With DFT (PBEsol), we obtain for TiWPtSi₃ (space group #38) a density of states within about 0.2 eV of the Fermi energy of 0.583 states/eV per atom.
Calculations on CrTa₂CN₂ (space group #139) with optB88-vdW yield a density of states within about 0.2 eV of the Fermi energy of 0.364 states/eV per atom, a spin polarization near the Fermi level of 2.37 % and a maximum site-projected spin moment of 1.705 Bohr magnetons.
Calculations on La2Ir3GaSi4 (space group P-4m2) (at 1.5 GPa) with DFT (PBEsol) yield a density of states within about 0.2 eV of the Fermi energy of 0.634 states/eV per atom.
Calculations on ZrPtSi (space group #186) with DFT (PBEsol) yield a density of states within about 0.2 eV of the Fermi energy of 0.253 states/eV per atom.
Calculations on Fe (iron) (space group #225) (uniaxial strain ∥ [111]: +1.5%, transverse dimensions constant) with WC yield a density of states within about 0.2 eV of the Fermi energy of 1.635 states/eV per atom, a ⟨vF⟩ of 3.734 10⁵ m/s and a spin polarization near the Fermi level of -9.21 %.
Calculations on TiTa4Cr5 (space group P4/mmm) with vdW-DF2 yield a density of states within about 0.2 eV of the Fermi energy of 1.254 states/eV per atom.
With optB86b-vdW, we obtain for VCu₇ (space group #225) a density of states within about 0.2 eV of the Fermi energy of 0.623 states/eV per atom, a spin polarization near the Fermi level of 21.96 % and a maximum site-projected spin moment of 2.092 Bohr magnetons.
Calculations on Ta₄VW₅ (space group #123) with r2SCAN meta-GGA yield a density of states within about 0.2 eV of the Fermi energy of 0.724 states/eV per atom.
With vdW-DF2, we obtain for Hf₂PdNi₃Al₂ (space group #156) (-0.5% axial strain in the [11-20] direction) a density of states within about 0.2 eV of the Fermi energy of 0.614 states/eV per atom.
Calculations on VMoN₂ (space group #187) with DFT-LDA yield a density of states within about 0.2 eV of the Fermi energy of 0.471 states/eV per atom and a ⟨vF⟩ of 4.237 10⁵ m/s.
Calculations on Al5N2P2Bi (space group I-4m2) with DFT-LDA (remark: doubtful) yield a density of states within about 0.2 eV of the Fermi energy of 0.277 states/eV per atom.
With AM05, we obtain for Au₂AgSn₄ (space group #166) a density of states within about 0.2 eV of the Fermi energy of 0.411 states/eV per atom.
With TASK, we obtain for B19 TiAu martensite a density of states within about 0.2 eV of the Fermi energy of 0.674 states/eV per atom, a ⟨vF⟩ of 4.425 10⁵ m/s, a spin polarization near the Fermi level of 1.32 % and a maximum site-projected spin moment of 1.173 Bohr magnetons. Measurements on it find an ordered moment of 0.15 μB (for Ti, at 2 K, by neutron diffraction, on a polycrystal).
With r2SCAN meta-GGA, we obtain for Hf2TaW6 (space group C2/m) (on the lattice of Ti2TaW6) a density of states within about 0.2 eV of the Fermi energy of 0.677 states/eV per atom.
With AM05, we obtain for Mg₂NiCd (space group #225) a density of states within about 0.2 eV of the Fermi energy of 0.399 states/eV per atom and a ⟨vF⟩ of 8.470 10⁵ m/s.
With MS-B86bl, we obtain for PtNiCu₃Al₅ (space group #99) a density of states within about 0.2 eV of the Fermi energy of 0.222 states/eV per atom.
With AM05, we obtain for Pd2Sn3 (space group P63/mmc) a density of states within about 0.2 eV of the Fermi energy of 0.343 states/eV per atom.
With HSEsol, we obtain for ScIn₄ (space group #11) a density of states within about 0.2 eV of the Fermi energy of 0.382 states/eV per atom.
Calculations on Ir₄Pd₅ (space group #139) with DFT (PBEsol) yield a density of states within about 0.2 eV of the Fermi energy of 1.174 states/eV per atom.
With DFT (PBEsol), we obtain for Cr₄CoRh (space group #216) a density of states within about 0.2 eV of the Fermi energy of 0.860 states/eV per atom, a Hill shear modulus of 115.0 GPa, a Hill Young's modulus EH of 301.3 GPa, a c11 of 398.6 GPa, a c12 of 196.5 GPa and a c44 of 125.4 GPa.
Calculations on La₂Ni₄CuSi₃ (space group #115) (-1.5% isotropic strain within the (110) plane) with HSE06 hybrid DFT yield a density of states within about 0.2 eV of the Fermi energy of 0.420 states/eV per atom.
Calculations on Mn3CoGa4 (space group P4/mmm) with BEEF-vdW yield a density of states within about 0.2 eV of the Fermi energy of 0.434 states/eV per atom, a spin polarization near the Fermi level of -21.13 % and a maximum site-projected spin moment of 2.495 Bohr magnetons.
Calculations on Hf₄AlC₂Se (space group #187) (+1.5% isotropic strain within the (0001) plane) with DFT (PBEsol) yield a density of states within about 0.2 eV of the Fermi energy of 0.195 states/eV per atom, an energy relative to the unstrained structure of 6.889 meV/atom and a mean in-plane normal stress in the tension-positive convention of 4.763 GPa.
With DFT (PBEsol), we obtain for isoferroplatinum (FePt₃) (remark: not the ground state) a density of states within about 0.2 eV of the Fermi energy of 1.173 states/eV per atom, a ⟨vF⟩ of 3.060 10⁵ m/s, a spin polarization near the Fermi level of -41.19 % and a maximum site-projected spin moment of 3.164 Bohr magnetons. Experiment gives FePt3 (Pm-3m) an ordered moment of 3.3 μB (for Fe, neutron diffraction).